r2SCAN+U predicts that ErNi2ScO5 (No. 36) (remark: 4f levels left out) has a calculated energy band gap of 3.39 eV.
r2SCANh gives α-sodium monouranate a calculated energy band gap of 3.21 eV.
r²SCAN predicts that Gd2MoO5 (C2/m) has a calculated energy band gap of 0.60 eV.
HSE predicts that TiTa3WB5O20 (I41md) has a calculated energy band gap of 3.76 eV.
r²SCAN gives Co2Rh (No. 194) a calculated energy band gap of 0.00 eV.
HSE gives Zn6TcO8 (No. 225) a calculated energy band gap of 2.45 eV.
HSE predicts that Cr2Ge3O10 (No. 8) has a calculated energy band gap of 1.42 eV.
r²SCAN gives magnesium metaborate (No. 56) a calculated energy band gap of 6.53 eV.
HSE gives Li5Al2CrNb2O10 (R-3m) a calculated energy band gap of 2.77 eV.
HSE gives CaCd2P2 (No. 164) a calculated energy band gap of 1.61 eV. Experiment gives CaCd2P2 (P-3m1) a band gap of 1.58 eV (powder, photoluminescence).
HSE gives BaLaV2O6 (No. 129) a calculated energy band gap of 1.97 eV.
r²SCAN gives CaNiN2 (P4/mmm) a calculated energy band gap of 0.20 eV.